formula	space group	case	functional	remark	result	experiment
MgSe2Te4Zn5	No. 156	+2.25% uniaxial strain along [1-100]	HSE	-	volume 28.0 Å³ per atom	-
ZrTi3B2	P-1	-	r2SCAN+D3(BJ)-ATM	-	density of states within about 0.4 eV of the Fermi level 0.681 states/eV per atom	-
LaOPZn	No. 166	-	sX-LDA	-	calculated smallest direct gap 1.739 eV	LaOPZn (P4/nmm): band gap 1.5 eV (approximate)
Ba2HgSe2F2	P-4m2	-	MS0	-	energy of formation -2.44 eV per atom	-
Ge2MnNiSr	No. 22	F222 order	PET-OMat-S (machine-learned potential)	-	shear modulus (Hill average) 35.17 GPa; Young's modulus (Hill average) 83.10 GPa; highest zone-centre vibration of the computed cell 251.5 cm⁻¹; energy relative to the I-4m2 order 18.00 meV/atom; Poisson's ratio (Hill average) 0.181; longitudinal speed of sound in a polycrystal 3.826 km/s	-
Nb2NiPt	No. 11	-	r²SCAN	-	energy of formation -0.42 eV per atom	-
PtRu8	No. 139	-	MACE-MPA-0 (machine-learned potential)	-	elastic constant C44 251.1 GPa; Poisson's ratio (Hill average) 0.235; longitudinal speed of sound in a polycrystal 6.671 km/s; transverse speed of sound in a polycrystal 3.924 km/s; elastic Debye temperature 535.0 K	-
C6H6O4	No. 4	at 4 GPa	r2SCANh	-	calculated band gap 4.10 eV	-
Co4Si3Zn	No. 146	-0.8% biaxial strain in the (0001) plane	GGA-PBEsol	-	net moment 0.18 μB per atom	-
MgZnAl4Se8	R3m	-	r²SCAN	-	energy of formation -0.97 eV per atom	-
AuPt5	No. 65	-	DFT-LDA	-	density of states within about 0.2 eV of the Fermi level 1.450 states/eV per atom	-
AlNi2	No. 62	-	SG4	-	volume 11.2 Å³ per atom	-
Y2InGaAl3P7	Cm	-	GGA-PBEsol	-	energy of formation -0.55 eV per atom	-
CmO2	No. 225	-1% biaxial strain in the (111) plane	GGA-PBEsol	doubtful	density of states within about 0.2 eV of the Fermi level 0.686 states/eV per atom; mean Fermi velocity 1.904 10⁵ m/s; spin polarisation near the Fermi level 100 %	-
CoGe2IrTa2	No. 26	-1.2% biaxial strain in the (100) plane	MACE-MPA-0 (machine-learned potential)	-	energy relative to the unstrained cell 4.076 meV/atom; mean in-plane stress, positive in tension -3.770 GPa	-
AlAu4Ga3Zr4	No. 215	+3% uniaxial strain along [001]	r2SCANh	-	onset of strong absorption (10 per μm) 1.453 eV; reflectance at 589 nm 48.69 %; refractive index at 589 nm 5.337; extinction coefficient at 589 nm 1.203; refractive index at 193 nm 1.595; extinction coefficient at 193 nm 2.051	-
AgAu2InPd	No. 156	on the lattice of CoPdAu2In	mTASK	-	density of states within about 0.4 eV of the Fermi level 0.284 states/eV per atom	-
AgC2Li	No. 187	-	GGA-PBEsol	-	volume 16.2 Å³ per atom	-
Bi2S7Sr2	No. 74	at 4 GPa	GGA-PBEsol	doubtful	density of states within about 0.4 eV of the Fermi level 0.272 states/eV per atom	-
Pb4Se2SnTe3	No. 107	-	LC-ωPBE+SOC	-	calculated smallest direct gap 2.377 eV	-
Al5Co2Ta	No. 139	-	r²SCAN	-	bulk modulus 161 GPa	-
Cl3F3GeSi	No. 12	at 1 GPa	PET-MAD-S 1.6+D3(BJ) (machine-learned potential)	-	volume 21.3 Å³ per atom	-
C6H18Cl4P2Si	P21/c	at 1 GPa	HSE06+D3	-	volume 10.4 Å³ per atom	C6H18Cl4P2Si (P21/c) at ambient pressure: volume 11.17 Å³/atom (120 K, diffraction)
Li2NaRh3S6	No. 148	+1.6% uniaxial strain along [0001], other dimensions held	DSH	-	calculated band gap 2.43 eV	-
BaNiO5Yb2	No. 71	+0.75% uniaxial strain along [001]	PBEsol+SOC	4f moments left out	density of states within about 0.2 eV of the Fermi level 0.334 states/eV per atom; largest spin moment on one atom 1.120 μB; largest orbital moment on one atom, in size 0.107 μB	-
Ni3PtSi4Zr2	No. 115	-	GGA-PBEsol	without LO-TO splitting	top optical phonon 467 cm⁻¹	-
ZrTiGe2O8	I-4	-1.2% biaxial strain in the (001) plane	r²SCAN	doubtful	hole mass (harmonic mean over directions) 1.626 m_e	-
Ti3TaNb2GeSi2	Amm2	-	r²SCAN	-	density of states within about 0.2 eV of the Fermi level 0.739 states/eV per atom	-
CoGeLa2Si	No. 8	-2.4% uniaxial strain along [100]	r²SCAN	-	lattice constant a 10.90 Å; lattice constant b 4.232 Å; lattice constant c 10.95 Å; density 6.442 g/cm³; mean distance to the nearest neighbour 2.620 Å; shortest distance from Ge to its first shell of neighbours 2.472 Å	-
O9Pb2SnTi3	No. 123	at 4 GPa	r²SCAN	-	change in volume -1.971 %	-
BaBrI2K	No. 47	at 1.5 GPa, started as P21/m	BLYP+D3	-	enthalpy relative to the Pmmm structure -155.2 meV/atom	-
Pd2CuPb	Pmmn	-	PET-OMat-S (machine-learned potential)	-	shear modulus (Hill average) 18.39 GPa; Young's modulus (Hill average) 52.21 GPa; highest zone-centre vibration of the computed cell 164.9 cm⁻¹; Poisson's ratio (Hill average) 0.420; longitudinal speed of sound in a polycrystal 3.332 km/s; transverse speed of sound in a polycrystal 1.239 km/s	-